First-principles data

1. monoclinic scandium oxide, +1.5% uniaxial strain parallel to [001]: DFT-PBEsol (remark: without LO-TO splitting) top zone-centre optical mode 669 cm⁻¹; vs experimental value: unstrained Sc2O3 (Ia-3): highest zone-centre phonon = 669 cm⁻¹ (powder, Raman)
2. SrMgTe2 (R-3m): PET-OMAD-S (machine-learned potential) (remark: without LO-TO splitting) top zone-centre optical mode 219 cm⁻¹
3. Mo₂Ge₃ (I4/mmm): PET-OMat-S (machine-learned potential) (remark: without LO-TO splitting) top zone-centre optical mode 211 cm⁻¹
4. CaRu₂Ge₂ (I4/mmm): DFT (r2SCAN) electron-phonon resistivity at 300 K 27.1 micro-ohm cm
5. InGa₂Al₃As₆ (P3m1), +3% isotropic strain within the (0001) plane: DFT-PBEsol lowest ω_opt(Γ) (< 0 if imaginary) 33.91 cm⁻¹
6. K₄OCl₂ (I4/mmm): DFT-PBEsol (remark: without LO-TO splitting) top zone-centre optical mode 298 cm⁻¹
7. ordered In₀.₂Ga₀.₄Al₀.₄Sb (I4̄m2): PET-MAD-S 1.6 (machine-learned potential) bulk modulus K 48 GPa
8. InPbO₃ (P3̄1m): MACE-MPA-0 (machine-learned potential) elastic modulus C44 12.41 GPa, Poisson's ratio νH in the Hill approximation 0.291, isotropic aggregate VP 3.537 km s⁻¹, shear sound speed (polycrystalline) 1.919 km s⁻¹, elastic Debye temperature θD 237.9 K
9. LaRh₂Zn₃ (P6/mmm): r2SCAN+SOC DOS near EF (about ±0.2 eV) 0.469 states/eV per atom
10. HfSn₂GeO₈ (Cmm2): hybrid DFT (HSE06) theoretical VBM–CBM gap 3.68 eV
11. Ca2SeTe (P4/mmm): DFT (r2SCAN) formation energy per atom -2.07 eV/atom
12. NbAu₃ (P4/mmm): PET-OMat-S (machine-learned potential) VRH shear modulus G 36.73 GPa, Hill Young's modulus EH 101.8 GPa, elastic modulus C11 203.1 GPa, elastic modulus C12 103.5 GPa, elastic modulus C13 132.4 GPa, elastic modulus C33 189.5 GPa